bismuth orthoborate (BiBO3) (space group R3m, #160) by r²SCAN+D4 → theoretical density 7.35 g cm⁻³
triphosphorus pentanitride (P3N5) (space group Pbam, #55) by DFT-r2SCAN → net spin moment 0.0 Bohr magnetons per atom
K2PtCl6-type rubidium hafnium chloride by DFT-r2SCAN → formation energy from the elements -2.3 eV atom⁻¹
VFeO3 (space group P-1, #2) by r²SCAN+U → theoretical density 4.64 g cm⁻³, energy above the lowest-energy combination of other phases 37 meV per atom
SnLi2Se3 (space group Cc, #9) by r²SCAN+rVV10 → average volume per atom 25 A^3/atom [lab value: volume = 25.08 Å³/atom (173 K, diffraction)]
β-lithium iron phosphate by r²SCAN+U → net spin moment 0.0 Bohr magnetons per atom [lab value: LiFePO4 (orthorhombic olivine, Pnma): saturation moment per atom = 0.6286 μB (single crystal, in a saturating field, 5 K, pulsed-field magnetization)]
CrLiK2Cl6 (space group P-3m1, #164) by r²SCAN+U → net spin moment 0.0 Bohr magnetons per atom
AlBN2 (space group Pna21, #33) by DFT-HSE06 → calculated energy band gap 6.3 eV
TlSrF3 (space group P21/m) by DFT-r2SCAN → net spin moment 0.0 Bohr magnetons per atom
MnMgF4 (space group I41md, #109) by r²SCAN+U+rVV10 → maximum altermagnetic spin splitting 0.26 eV, mean altermagnetic band splitting 0.061 eV, stabilization energy of the best altermagnetic state over the best non-altermagnetic state 4.3 meV per magnetic atom
Cs2Zn2S3O12 (space group P1, #1) by DFT-r2SCAN → average volume per atom 19 A^3/atom
calcium nitride (Ca3N2) (space group R-3c, #167), gap: G0W0, wavelength: 589, thickness: 500 by r²SCAN with independent particles and G0W0's gap → difference in optical absorption threshold between polarizations 0.03 eV, optical absorption coefficient α at 589 nm 3.46 per μm, maximum theoretical power conversion efficiency (PCE) of a solar absorber layer 500 nm thick 21.9 %, ion-clamped dielectric constant within the independent-particle approximation (IPA) 5.61